[DFT-PBEsol] RaMgPH [P3m1]: static dielectric constant ε_0 = 15
[DFT (r2SCAN)] AlGa3TiO8 [Cm]: softest optical mode frequency at q = 0 (negative if unstable) = 81.46 cm-1, one-third of the trace of the high-frequency dielectric tensor = 3.933, static refractive index n(0) averaged over directions = 1.983
[SevenNet-l3i5 (machine-learned potential)] LaNaOS [P4/nmm] (remark: without LO-TO splitting): maximum zone-center phonon frequency (no LO-TO splitting) = 470 cm-1
[hybrid DFT (HSE06)] ordered Sr0.5Ba0.5S0.5Se0.5 [R3m]: volume = 32 A^3/atom
[MACE-MPA-0 (machine-learned potential)] NaLi2S9 [Imm2] (remark: doubtful: it relaxed to a cell whose proportions differ from the given one's by over 8%): volume = 22 A^3/atom
[DFT (r2SCAN)] Ta3Ti3N4 [P4mm]: phonon-limited basal-plane resistivity at 300 K = 34.76 micro-ohm cm, phonon resistivity ρ_ph parallel to c at T = 300 K = 314.6 micro-ohm cm, electron-phonon coupling constant λ = 0.663, mean free path of electrons at 300 K = 2.645 nm
[DFT (r2SCAN)] Ir2ZnGa [P4/mmm]: volume = 14 A^3/atom
[hybrid DFT (HSE06)] KRbRuO2Cl4 [I-4m2]: calculated energy band gap = 3.2 eV
[WC] In2SbSe [P4/mmm] (remark: doubtful): ⟨v_F⟩ = 9.757 10⁵ m/s
[DFT-PBEsol] Au2CuAl [P4/mmm]: formation energy per atom = -0.3 eV per atom
[vdW-DF3-opt2] LaNiSn [P4/nmm]: electronic density of states near the Fermi level (within about 0.2 eV) = 0.635 states/eV per atom
[DFT (r2SCAN)] NaRuF6 [R-3], +0.5% biaxial strain in the (0001) plane: net magnetization = 0.4 μB per atom
[DFT-PBEsol] indium antimonide, uniaxial strain ∥ [110]: +2% (remark: without LO-TO splitting): maximum zone-center phonon frequency (no LO-TO splitting) = 173 cm-1; vs measured: unstrained InSb (F-43m): highest zone-centre phonon 184.8 cm⁻¹
[mBEEF] MgAg2GeS4 [P-42m]: volume = 23 A^3/atom
[DFT (LDA)] NaSbTi2O6 [C2/m]: calculated energy band gap = 1.9 eV
[DFT (r2SCAN)] anatase HfO2 [I41/amd], at 12 GPa: volume = 13 A^3/atom; vs measured: HfO2 (P21/c) at ambient pressure: volume 11.53 Å³/atom (diffraction)